Simulation summary

* Ga₃AlP₂Sb₂ in Pmm2, No. 25: PET-OMAD-S (machine-learned potential) bulk elastic modulus 62 GPa
* sulfur dioxide (SO₂) in P4₁2₁2, No. 92: PBEsol (remark: doubtful) V/N 20 Å³/atom [observed: SO2 (Aea2): volume 18.45 Å³/atom (143 K, diffraction)]
* PbBeS₂ in P-6m2, No. 187: LDA theoretical band gap 1.1 eV
* HfSSe in P3m1, +1% biaxial strain in the (0001) plane: PBE+D3(BJ) elastic strain energy 1.705 meV/atom, mean biaxial stress (tension positive) 1.485 GPa
* OsCoSb₄ in P2/m, No. 10: LDA V/N 20 Å³/atom
* wurtzite boron nitride, (0001) in-plane biaxial strain of +3%, no out-of-plane cell relaxation: r2SCAN static dielectric constant 7 [observed: unstrained BN (phase not stated): static permittivity 7.1]
* SmV6Si6 in Cmcm: PBE lattice parameter a 8.316 Å, unit-cell parameter b 17.91 Å, length of lattice vector c 5.176 Å
* LiAu2 in P-3m1, +3.6% biaxial strain in the (0001) plane, other dimensions held: PBEsol (remark: doubtful) elastic strain energy 36.89 meV/atom
* NbW6 in C2/m: PET-OMAD-S (machine-learned potential) (remark: without LO-TO splitting) highest-frequency Γ mode without LO–TO splitting 233 cm-1
* Fe₂Sb₃O₇ in Cmc2₁, No. 36: PBE+U net spin moment 0.0 Bohr magnetons per atom
* Mo₂Ru₂NiSi₄ in P3m1, No. 156: MS2 (remark: doubtful: it includes the strain energy of another functional's geometry) E_form 0.1 eV atom⁻¹
* PbCdTe₂ in P3m1, No. 156: r2SCAN density ρ 5.839 g/cm³, average nearest-neighbor distance 2.911 Å, lattice parameter a 4.631 Å, length of lattice vector c 8.802 Å, average distance from the Te site to its first coordination shell 2.946 Å
* manganese bismuth (MnBi) in P6₃/mmc, No. 194, (0001) in-plane biaxial strain of +1.2%: AM05 (remark: doubtful) elastic strain energy 2.453 meV/atom
* ScSb₂CoO₆ in C2/c, No. 15: PBE+U V/N 13 Å³/atom
* TaZrSe₄ in P-3m1, No. 164, constrained to the TaMoSe₄ lattice: LDA theoretical band gap 0.0 eV
* Ge3Si3N8 in R-3m, +3.6% uniaxial strain along [1-100], other dimensions held: PBEsol average nearest-neighbor distance 1.859 Å, shortest bond length from N to its first coordination sphere 1.783 Å, longest N–X distance (X = first-shell neighbor) 2.023 Å